DFT results

Crystal & Symmetry & System & experiment & Functional & Remark & net spin moment [μB/atom] \\
\hline
hexagonal U$_2$OsAl$_3$ & No. 194 & - & - & PBEsol+SOC & - & 0.59 \\
VO2 & I41/amd & - & - & HSE06 & - & 0.33 \\
tetragonal TaTi$_2$O$_6$ & No. 136 & (001) surface, slab thickness = 17.9 Å & - & BLYP & - & 0.00 \\
orthorhombic BaSr$_2$RhO$_5$ & No. 71 & - & - & optPBE-vdW & - & 0.00 \\
trigonal NaTl$_2$CrCl$_6$ & No. 164 & - & - & PBEsol & - & 0.30 \\
tetragonal MnPdGa$_2$ & No. 123 & - & - & HSE12s & - & 0.85 \\
Hf5MnRh4 & P4/mmm & (110) surface, 6.8 Å film & - & PBEsol & - & 0.17 \\
tetragonal U$_2$Pt$_2$Sn & No. 127 & - & - & r2SCAN+SOC & - & 0.85 \\
cubic SmN (samarium mononitride) & No. 225 & - & net moment = 0.0175 μB/atom (roughly, with spin and orbital parts nearly cancelling) & LDA & - & 2.50 \\
NiAu$_2$ & - & (001)-oriented slab, ~13 Å thick, outermost Au replaced by Pd & - & r²SCAN & - & 0.29 \\
rhombohedral TiVO$_3$ & No. 161 & - & - & OFR2 & not the ground state & 0.60 \\
trigonal KCrOsO$_6$ & No. 149 & (11$\bar{2}$0) surface, slab thickness = 10.2 Å & - & LDA & not the ground state & 0.15 \\
rhombohedral SrMnF$_6$ & No. 166 & - & - & LDA & - & 0.38 \\
NpFe2Si2 & I4/mmm & (100) surface, 7.8 Å film & - & LDA & doubtful & 0.40 \\
rhombohedral Ti$_3$In$_2$ & No. 166 & (0001) surface, slab thickness = 14.6 Å & - & PBEsol & - & 0.10 \\
silver manganese bromide (AgMnBr₃) & #12 & (010) surface, thickness t = 12.2 Å & - & PBEsol & - & 1.00 \\